Task: estimate the HSE06 result for RbCuPS₄ (space group I4/mcm, #140).
Answer: theoretical direct gap E_g^dir 1.95 eV

Task: estimate the HSE06 result for EuSb₂O₄Cl (space group P4/mmm, #123).
Answer: theoretical direct gap E_g^dir 2.11 eV

Task: estimate the HSE06 result for Rb₃Cd₂F₇ (space group I4/mmm, #139).
Answer: theoretical direct gap E_g^dir 6.81 eV and theoretical band gap including spin-orbit coupling 5.61 eV

Task: estimate the HSE06 result for apatite-type Ba₂La₃Si₃O₁₂F.
Answer: theoretical direct gap E_g^dir 6.68 eV and theoretical band gap including spin-orbit coupling 6.67 eV

Q: What does HSE06 give for K₃Sc₃ZrS₈ (space group R3̄m, #166)?
A: The theoretical direct gap E_g^dir is 2.45 eV and the theoretical band gap including spin-orbit coupling is 2.41 eV.

Q: What does r2SCAN give for CsTaTeO6 (space group P312)?
A: The theoretical direct gap E_g^dir is 2.79 eV and the theoretical band gap including spin-orbit coupling is 2.78 eV.

Q: What does HSE06 give for Na₅MoO₅ (space group C2/m, #12)?
A: The theoretical direct gap E_g^dir is 1.95 eV.

Task: estimate the GW (G0W0 from r2SCAN) result for Ag₂TeS₃ (space group Cc, #9).
Answer: theoretical direct gap E_g^dir 2.21 eV, quasiparticle renormalization factor Z at the VBM 0.75, spectral weight of the quasiparticle peak at the CBM 0.78, theoretical band gap including spin-orbit coupling 2.17 eV and theoretical E_g^dir (with SOC) 2.17 eV

Q: What does r2SCAN+rVV10 give for AlH₄ (space group P3̄1m, #162)?
A: The theoretical direct gap E_g^dir is 4.72 eV.

Task: estimate the HSE06 result for Cu2Ru3O8 (space group C2/m).
Answer: theoretical direct gap E_g^dir 1.48 eV

Task: estimate the r2SCAN+rVV10 result for CuMgCl3 (space group P21/m).
Answer: theoretical direct gap E_g^dir 2.45 eV

Q: What does HSE06 give for BaSiN₂ (space group Cmce, #64)?
A: The theoretical direct gap E_g^dir is 4.28 eV and the theoretical band gap including spin-orbit coupling is 4.12 eV.
Experiment gives BaSiN2 (Cmce) an optical gap of 4.1 eV (roughly, at an unstated temperature).